Computed values

According to r²SCAN+D3(BJ)-ATM, Al$_2$CuPt$_3$ (P3m1, No. 156) (+3.6% biaxial strain in the (0001) plane, other dimensions held) has a calculated E$_{gap}$ of 0.00 eV. At the HSE06 level, V2MoCr (Fm-3m, No. 225) (+0.75% uniaxial strain along [110]) shows a calculated E$_{gap}$ of 0.00 eV. When YNbO4 (C2/c) at ambient pressure is measured, the band gap is 4.1 eV (powder, absorption edge and luminescence excitation). At the HSE06 level, YNbO4 (P2/c) (at 7.5 GPa) shows a calculated E$_{gap}$ of 5.02 eV. According to SCAN, BeK$_2$RbCsAs$_2$ (R3m, No. 160) has a calculated E$_{gap}$ of 1.04 eV. According to HSE06, Cu$_4$AlTa (F$\bar{4}$3m, No. 216) has a calculated E$_{gap}$ of 0.00 eV. At the N12-SX level, In$_2$RuFeSc$_2$ (Amm2, No. 38) (remark: doubtful: the k-points may have missed a band edge, or a crossing of bands) shows a calculated E$_{gap}$ of 0.78 eV. According to LDA, Ga$_2$SiS (I$\bar{4}$2d, No. 122) (+1% uniaxial strain along [100]) has a calculated E$_{gap}$ of 1.29 eV. According to HSE06, CaSrOTe (P6$_3$mc, No. 186) has a calculated E$_{gap}$ of 2.28 eV.